DFT results

HSEsol gives Ca3CoC4 [C2/m] a computed band gap of 0.00 eV.

PET-OMat-S+D3(BJ) (machine-learned potential) gives Ca2VI6 [P-31m] a c44 of 4.28 GPa, a Γ-point frequency of the computational cell's topmost phonon branch of 212.7 1/cm and a Hill-averaged Poisson ratio of 0.279.

In the lab, unstrained NaSbSe2 (Fm-3m) shows a band gap of 1.3 eV (298 K, approximate). r2SCAN gives NaSbSe2 [R-3m] (-0.75% biaxial strain in the (11-20) plane) a computed band gap of 0.89 eV.

WC gives TaGe2 [P6222] a N(E) within ~0.4 eV of E_F of 0.321 states/eV per atom.

LDA predicts that ScRhCuAl [F-43m] has a N(E) within ~0.2 eV of E_F of 0.548 states/eV per atom and an average Fermi velocity of 5.269 10⁵ m/s.

PBEsol gives TiRu2Al3 [Pm] a lowest q = 0 optical phonon frequency ν_opt (minus sign if imaginary) of 123.9 1/cm, a λ of 0.327 and an electron mean free path (EMFP) at 300 K of 6.354 nm.

HSEsol predicts that CaLaCoGa [F-43m] (remark: not the ground state) has a magnetization M of 0.39 μ_B/atom.

r2SCAN gives B3PAsSb [Cm] (ε_[100] = +0.8%, uniaxial) (remark: without LO-TO splitting) a maximum zone-center phonon frequency (no LO-TO splitting) of 752 1/cm.

r2SCAN predicts that BaSrPb4Te6 [C2/m] (-2.4% uniaxial strain along [010]) (remark: without LO-TO splitting) has a maximum zone-center phonon frequency (no LO-TO splitting) of 142 1/cm.

Stillinger-Weber (force field) predicts that ordered Hg0.2Zn0.8Te [R3m] (ε_[1-100] = +3%, uniaxial) has an E(ε) − E(0) of 4.701 meV/atom and a uniaxial stress σ (positive in tension) of 1.764 GPa.

HISS predicts that ordered BeHgS0.5Te1.5 [Pmm2] has a lowest q = 0 optical phonon frequency ν_opt (minus sign if imaginary) of 15.53 1/cm.

vdW-DF-C09 predicts that ordered Hg0.4Zn0.6S0.2Se0.8 [R3m] (biaxially strained by +1.2% in the (11-20) plane) has an E(ε) − E(0) of 1.864 meV/atom and an average of the two in-plane principal stresses (tension taken as positive) of 1.062 GPa.

In experiments on unstrained TiRh3 (Pm-3m), the volume is 13.96 Å³/atom (diffraction). PET-OMAD-S (machine-learned potential) gives TiRh3 [Pm-3m] (-1.5% uniaxial strain along [001]) a V/N of 13.6 Å3/atom.

MS0 predicts that Cr3N2 [R-3m] has a N(E) within ~0.2 eV of E_F of 0.682 states/eV per atom.

SevenNet-l3i5 (machine-learned potential) predicts that Ca2AlTaO6 [Fm-3m] has an E_form of -3.03 eV/atom.

PBEsol gives Zn3SeTe2 [Imm2] a lowest q = 0 optical phonon frequency ν_opt (minus sign if imaginary) of 53.54 1/cm.

r2SCAN+D3(BJ) predicts that Al2B2P3As [P3m1] has a computed band gap of 0.33 eV.

In experiments on unstrained SiS2 (bulk chain structure of edge-sharing tetrahedra, Ibam), the highest zone-centre phonon is 630 cm⁻¹ (Raman). PBEsol predicts that tetragonal SiS2 [I-42d] (-0.8% biaxial strain in the (110) plane) (remark: without LO-TO splitting) has a maximum zone-center phonon frequency (no LO-TO splitting) of 544 1/cm.

AM05 predicts that ordered Pb2SnSe0.5S0.5Te2 [C2] (remark: doubtful: the gap is so narrow that the bands may be crossed or inverted) has a computed band gap of 0.04 eV.

PBEsol+DMFT predicts that RbTl2NbSe4 [I-42m] (3 GPa) has a largest long-lived d-shell local moment in the paramagnetic state of 0.038 μB and an instantaneous d-shell moment (maximum over sites) of 1.672 μB.

PBEsol gives Ti4Zn [I4/mmm] a resistivity ρ at 300 K of 57.7 uOhm cm.

SevenNet-l3i5 (machine-learned potential) gives ZrTiCl5F [I4mm] (remark: not the ground state) a Γ-point frequency of the computational cell's topmost phonon branch of 381.9 1/cm.

PET-OMAD-S (machine-learned potential) gives ordered Mg0.2Zn0.8Te0.4Se0.6 [Cm] a V/N of 25.3 Å3/atom.

HSE06 gives Ba2AuSb [Fm-3m] a computed minimum vertical band gap of 1.355 eV.

PBEsol predicts that V4MoAl [P4/mmm] has a computed band gap of 0.00 eV.

HSE06 gives In2Ga3P3Bi2 [R3m] a N(E) within ~0.2 eV of E_F of 0.091 states/eV per atom.

HSE06 predicts that InO [I4/mmm] has a computed band gap of 1.63 eV.

PET-MAD-S 1.6+D3(BJ) (machine-learned potential) predicts that HfPtS2Se2 [Cm] has an E_form of -1.02 eV/atom.

PET-MAD-S 1.6 (machine-learned potential) predicts that ordered Mg0.5Cd0.5Te0.5S0.5 [Pm] (+5.4% shear deformation between [001] and [010]) (remark: without LO-TO splitting) has a maximum zone-center phonon frequency (no LO-TO splitting) of 334 1/cm.

MACE-MPA-0 (machine-learned potential) predicts that Fe2CoPd2Ni [P4mm] has an isotropic shear modulus μ (Hill approximation) of 78.71 GPa, an aggregate Young's modulus Y (VRH) of 205.2 GPa, a c11 of 286.5 GPa, a c12 of 72.75 GPa, a c13 of 150.1 GPa and a c33 of 258.8 GPa.

When unstrained MgGeO3 (C2/c) is measured, the volume is 10.88 Å³/atom (293 K, diffraction). r2SCAN gives CaIrO3-type MgGeO3 (biaxially strained by +1% in the (100) plane) a V/N of 9.3 Å3/atom.

LDA gives MgLu3O [Pm-3m] a lowest q = 0 optical phonon frequency ν_opt (minus sign if imaginary) of 99.45 1/cm.